{"formula": "Hf4S2Se3Te3", "sg": "#156", "case": "neutral Te_Se center (site 2 of 3), simulation box of 36 atoms", "xc": "PBE+D3(BJ)", "density of states within about 0.4 eV of the Fermi level [states/eV per atom]": 0.228}
{"formula": "ordered Bi2Se0.5S2.5", "sg": "#6", "case": "2D form, 2 ML", "xc": "PBE+D3(BJ)", "mean distance to the nearest neighbour [Å]": 2.785, "height between the outermost atoms [Å]": 16.04, "mean spacing of the layers [Å]": 9.262}
{"formula": "tetragonal ZrOS", "sg": "P4/nmm", "case": "Sc substituting for Zr, 1 in 8", "xc": "PET-MAD-S 1.6 (machine-learned potential)", "substitution energy [eV]": 0.64}
{"formula": "ordered KCl0.6Br0.4(100)", "sg": "#71", "case": "6.7 Å thin film", "xc": "PET-OMat-S (machine-learned potential)", "surface energy [J/m²]": 0.24}
{"formula": "ZrTiO4", "sg": "I-4m2", "case": "(100) surface, 5.9 Å film", "xc": "HSEsol", "electron affinity [eV]": 3.67}
{"formula": "Ba2CdAs2", "sg": "#36", "xc": "PET-MAD-S 1.6 (machine-learned potential)", "volume [Å³ per atom]": 32.8, "observed": "volume 32.18 Å³/atom (150 K, diffraction)"}
{"formula": "GaAlO3(11-20)", "sg": "#161", "case": "4.9 Å thin film", "xc": "DFT (LDA)", "mean distance to the nearest neighbour [Å]": 1.821, "distance between the film's outermost nuclei [Å]": 4.201, "shortest distance between two atoms [Å]": 1.743}
{"formula": "Pt2CuAl6(10-10)", "sg": "#164", "case": "3.6 Å thin film", "xc": "DFT-PBE", "work function [eV]": 4.21}